Within LDA, magnesium stannide (Mg₂Sn) in P-62m is found to have an a-axis length of 5.606 angstrom and a length of lattice vector c of 4.916 angstrom.
Within MEAM (force field), the NiPt(11-20) surface in P-6m2 (8.0 Å thick film) is found to have an E_surf of 2.0 J m-2.
As measured, CsICl2 (R-3m) has a = 6.326, c = 12.212 Å (diffraction). Within LDA, caesium dichloroiodide (CsICl₂) in R-3m is found to have an a-axis length of 6.001 angstrom and a length of lattice vector c of 12.01 angstrom.
Neutral Ta_W in Ta₂WMoN₄ in P-6m2 (32-atom supercell) was studied in GGA-PBE, where its DOS near EF (about ±0.4 eV) equals 0.313 states/eV per atom.
Within MACE-MPA-0 (machine-learned potential), AgSe₃ in Im-3m is found to have a Poisson's ratio νH in the Hill approximation of 0.306, a longitudinal sound speed in the polycrystalline material of 3.843 km s⁻¹, a shear sound speed (polycrystalline) of 2.033 km s⁻¹ and a Debye characteristic temperature from elastic data of 242.0 K.
The (11-20) surface of NiTeSe in P3m1 (3.7 Å film) was studied in LDA, where its electron affinity (EA) equals 4.5 eV.
As measured, BaSe (cubic, Fm-3m) has an ionisation energy of 4.7 eV (298 K, photoelectric threshold). the rock salt barium selenide(001) surface (6.7 Å thick film) was studied in PBE+D3, where its IP equals 4.2 eV.
As_Se (site 2 of 4) in Hf₃ZrSe₈ in P2/m (1 in every 16 substituted) was studied in r2SCAN+rVV10 (remark: doubtful: it includes the strain energy of another functional's geometry), where its substitution energy E_sub equals 2.3 eV.